Benchmark for As2S3 (P21/c)

### Formation energy
| source | value | notes |
|---|---|---|
| lab | -91.6 kJ/mol, or -0.19 eV/atom | formation enthalpy, orpiment, 298.15 K |
| lab | -91.61 kJ/mol, or -0.1899 eV/atom | formation enthalpy, 298 K, fluorine bomb calorimetry |
| lab | -85.8 kJ/mol, or -0.178 eV/atom | formation enthalpy, α, orpiment, 298.15 K |
| lab | -96.2 kJ/mol, or -0.199 eV/atom | formation enthalpy, orpiment, 298.15 K |
| HSE06+D3 | -0.151 eV/atom | calculated |
| SevenNet-0+D3(BJ) (machine-learned potential) | -0.217 eV/atom | calculated |
| PBE+D3(BJ) | -0.213 eV/atom | calculated |

### Density
| source | value | notes |
|---|---|---|
| lab | 3.43 g/cm³ | orpiment, 298 K |
| lab | 3.4 g/cm³ | orpiment |
| PBE+D3(BJ) | 3.721 g/cm³ | calculated |
| HSE06+D3 | 3.75 g/cm³ | calculated |

### Volume
| source | value | notes |
|---|---|---|
| lab | 23.14 Å³/atom | diffraction |
| lab | 23.38 Å³/atom | diffraction |
| HSE06+D3 | 21.77 Å³/atom | calculated |
| PBE+D3(BJ) | 21.8 Å³/atom | calculated |
| SevenNet-0+D3(BJ) (machine-learned potential) | 21.21 Å³/atom | calculated |
| MACE-MPA-0+D3(BJ) (machine-learned potential) | 22.5 Å³/atom | calculated |

### Band gap
| source | value | notes |
|---|---|---|
| lab | 2.5 eV | monoclinic |
| lab | 2.6 eV | orpiment, approximate |
| lab | 2.7 eV | monoclinic alpha (orpiment), optical absorption |
| PBE+D3(BJ) | 1.52 eV | calculated |
| HSE06@PBE | 2.35 eV | calculated |
| PBE+D3 | 1.50 eV | calculated |
| LDA | 1.41 eV | calculated |
| HSE06+D3 | 2.51 eV | calculated |
| DD-RSH-CAM | 2.69 eV | calculated |
| HSE06 | 2.37 eV | calculated |
| r²SCAN+rVV10 | 1.76 eV | calculated |
| PBEsol | 1.41 eV | calculated |
| GLLB-SC | 2.62 eV | calculated |
| PBEsol+D3(BJ) | 1.45 eV | calculated |